Calculated properties

When Ge$_{5}$Si$_{9}$ (R3m) (biaxial ε$_{∥}$ = +3%, (10-10) plane) is calculated with PBE, the average volume per atom is 23 A^3/atom.
We ran SevenNet-l3i5 (machine-learned potential) on BaMn$_{2}$SnO$_{6}$ (P4/mmm) and found that its average volume per atom is 12 A^3/atom.
When Sb$_{2}$WO$_{6}$ (Aea2) (biaxial ε$_{∥}$ = -2%, (010) plane) is calculated with PBEsol, the average volume per atom is 13 A^3/atom. Measurements on unstrained Sb2WO6 (P-1) find a volume of 14.04 Å³/atom (295 K, diffraction).
When Pb6SiO8 (P63mc) is calculated with PBEsol, the average volume per atom is 20 A^3/atom.
When LaPdGa$_{2}$ (Cmmm) is calculated with PET-OMAD-S (machine-learned potential), the average volume per atom is 21 A^3/atom.
When IrSi (P2$_{1}$3) is calculated with WC, the average volume per atom is 13 A^3/atom. In experiments on IrSi (Pnma), the volume is 13.99 Å³/atom (diffraction).
When IrAg (P-6m2) is calculated with PBE, the average volume per atom is 16 A^3/atom.
When K$_{2}$Se$_{3}$ (Cmc2$_{1}$) (biaxial ε$_{∥}$ = -1%, (010) plane) is calculated with CHGNet 0.3.0 (machine-learned potential) (remark: doubtful: it relaxed to a cell whose proportions differ from the given one's by over 8%), the average volume per atom is 33 A^3/atom. In experiments on unstrained K2Se3 (Cmc21), the volume is 30.89 Å³/atom (diffraction).
We ran SevenNet-l3i5 (machine-learned potential) on t-ZrO$_{2}$ (biaxial ε$_{∥}$ = +1.2%, (001) plane) and found that its average volume per atom is 12 A^3/atom. Experiment gives unstrained ZrO2 (P42/nmc) a volume of 11.13 Å³/atom (diffraction).
We ran PBE+D3(BJ) on ZrSe$_{2}$ (I4$_{1}$/amd) and found that its average volume per atom is 25 A^3/atom.
When HfSiO$_{4}$ (Imm2) (under 7.5 GPa) is calculated with PET-MAD-S 1.6 (machine-learned potential), the average volume per atom is 17 A^3/atom. When HfSiO4 (I41/amd) at ambient pressure is measured, the volume is 10.73 Å³/atom (diffraction).
When zinc-blende SiGe (biaxial ε$_{∥}$ = +3.6%, (110) plane) is calculated with PBE, the average volume per atom is 23 A^3/atom.
When Al$_{2}$TeSe (R3m) is calculated with PBE+D3(BJ), the average volume per atom is 27 A^3/atom.
We ran PET-MAD-S 1.6 (machine-learned potential) on ScTiN$_{2}$ (Pmmn) (-2% [010] uniaxial strain) and found that its average volume per atom is 10 A^3/atom.
When Ag$_{3}$Au$_{3}$Sn$_{2}$ (P-6m2) is calculated with MACE-MPA-0 (machine-learned potential), the average volume per atom is 20 A^3/atom.
When In$_{2}$GaAs$_{3}$ (I-4m2) is calculated with PBEsol+D3, the average volume per atom is 26 A^3/atom.
When Cu$_{2}$S (Pn-3m) is calculated with PBEsol, the average volume per atom is 20 A^3/atom. In the lab, Cu2S (P43212) shows a volume of 15.02 Å³/atom (diffraction).
When Rb4GeS4 (P-43m) is calculated with PBEsol, the average volume per atom is 31 A^3/atom.
We ran GFN1-xTB (tight binding) on W$_{2}$MoS$_{4}$Se$_{2}$ (P3m1) (-1% [0001] uniaxial strain) and found that its average volume per atom is 18 A^3/atom.
We ran MACE-MPA-0 (machine-learned potential) on CuS (P4$_{2}$/mmc) and found that its average volume per atom is 18 A^3/atom. In the lab, CuS (P63/mmc) shows a volume of 17.01 Å³/atom (diffraction).
We ran PBEsol on delta-WN (P-6m2) and found that its average volume per atom is 10 A^3/atom. In the lab, WN (P-6m2) shows a volume of 10.23 Å³/atom (diffraction).
We ran PBEsol on TiO$_{2}$ (P3$_{1}$21) and found that its average volume per atom is 20 A^3/atom. Experiment gives TiO2 (P42/mnm) a volume of 10.40 Å³/atom (diffraction).
We ran SevenNet-l3i5+D3(BJ) (machine-learned potential) on HfTiO$_{4}$ (P2$_{1}$/m) (+3.6% [010] uniaxial strain) and found that its average volume per atom is 11 A^3/atom.
We ran r2SCAN on rock-salt CdO and found that its average volume per atom is 13 A^3/atom. When CdO (Fm-3m) is measured, the volume is 12.95 Å³/atom (diffraction).
When Na$_{3}$ScAs$_{2}$ (Cmmm) (under 4 GPa) is calculated with PET-MAD-S 1.6 (machine-learned potential) (remark: doubtful: it relaxed to a cell whose proportions differ from the given one's by over 8%), the average volume per atom is 26 A^3/atom.
We ran PBEsol on Al3GaO6 (R-3) (-2% biaxial strain in the (0001) plane) and found that its average volume per atom is 9 A^3/atom.
We ran revPBE on Rb2BiPb3 (R-3m) and found that its average volume per atom is 40 A^3/atom.
When TaNb$_{5}$N$_{6}$ (P-62m) (biaxial ε$_{∥}$ = +1.6%, (0001) plane) is calculated with PBEsol, the average volume per atom is 11 A^3/atom.
When Li7Mg (P-6m2) (+2.4% biaxial strain in the (0001) plane) is calculated with r2SCAN (remark: doubtful: the k-mesh, or the interpolation on it, may be too coarse), the average volume per atom is 21 A^3/atom.
We ran PBE on HfWSbP (Imm2) (biaxial ε$_{∥}$ = -1.2%, (001) plane) and found that its average volume per atom is 19 A^3/atom.
When NiSi2 (I4/mmm) is calculated with GFN1-xTB (tight binding) (remark: doubtful: it relaxed to a cell whose proportions differ from the given one's by over 8%), the average volume per atom is 15 A^3/atom. Experimentally, NiSi2 (Fm-3m) has a volume of 13.17 Å³/atom (diffraction).
We ran rev-vdW-DF2 on NiAs-type MoN (P6$_{3}$/mmc) and found that its average volume per atom is 10 A^3/atom. Experiment gives MoN (P63mc) a volume of 10.01 Å³/atom (diffraction).